Calculated properties

| Crystal | Space group | System | Method | Remark | Result | observed |
|---|---|---|---|---|---|---|
| In1 Nd4 S9 Sb1 | P43212 | structure relaxed at the r²SCAN level | CAM-B3LYP | 4f levels left out | calculated VBM–CBM gap 5.90 eV | In1 Nd4 S9 Sb1 (tetragonal): band gap = 2.12 eV |
| rock-salt CsF | - | - | HSE06+D3 | - | K0 27 GPa | bulk modulus = 23.5 GPa (NaCl structure, 298 K, adiabatic) |
| B4 C1 | Cm | - | r²SCAN+rVV10 | - | cell parameter a 8.746 Å; lattice constant b 5.590 Å; lattice parameter c 5.040 Å; interaxial angle β 118.78 deg | - |
| Ag1 Te2 Tl1 | I-4m2 | - | optB86b-vdW | - | ΔHf -0.01 eV per atom | formation enthalpy = -71.51 kJ/mol (298 K, EMF) |
| Br2 Co1 | P-3m1 | - | BEEF-vdW | - | Co spin moment 2.50 μ_B | ordered moment = 2.8 μB (for Co, neutron diffraction) |
| Heusler Cu2MnIn | - | - | r²SCAN+D3 | - | ΔHf -0.05 eV per atom | - |
| orthorhombic Al2W3O12 | - | - | BEEF-vdW | - | cell parameter a 12.796 Å; lattice constant b 9.186 Å; lattice parameter c 9.267 Å | - |
| rock-salt RbI | Fm-3m | - | r2SCAN | - | ΔHf -1.73 eV per atom | formation enthalpy = -333.9 kJ/mol (B1, 298.15 K) |
| Cd1 Cs1 Dy1 Se3 | Cmcm | - | HSE06 | - | ΔHf -1.55 eV per atom | - |
| F2 Pb1 | Fm-3m | - | r²SCAN-L | - | volume per atom 17.5 Å^3/atom | volume = 17.38 Å³/atom (diffraction) |
| tiemannite (HgSe) | - | - | optB88-vdW | - | longitudinal sound speed 2.80 km s⁻¹; transverse sound velocity 1.22 km s⁻¹; θD 129 K | Debye temperature = 151 K (zincblende, from elastic constants, low-temperature limit) |
| CsCl-type CsI | Pm-3m | r2SCAN+rVV10 optimized structure | HISS | - | calculated minimum vertical gap between the valence and conduction bands 5.44 eV | band gap = 6.0 eV |
| Y2Fe14B | P42/mnm | - | r2SCAN | - | net magnetic moment μ 1.95 μ_B/atom | saturation moment per atom = 1.85 μB (tetragonal, 4.2 K) |
| perovskite KCoF3 | - | - | r²SCAN+D4 | the highest polar mode's | zone-center transverse-optic mode frequency ωTO 445 cm^-1 | - |
| orthorhombic YFeO3 | Pnma | - | r²SCAN0 | - | volume per atom 11.1 Å^3/atom | volume = 11.19 Å³/atom (diffraction) |
| hcp Tm | P63/mmc | - | RPBE | 4f moments left out | net magnetic moment μ 0.00 μ_B/atom | saturation moment per atom = 7.14 μB (extrapolated to 0 K) |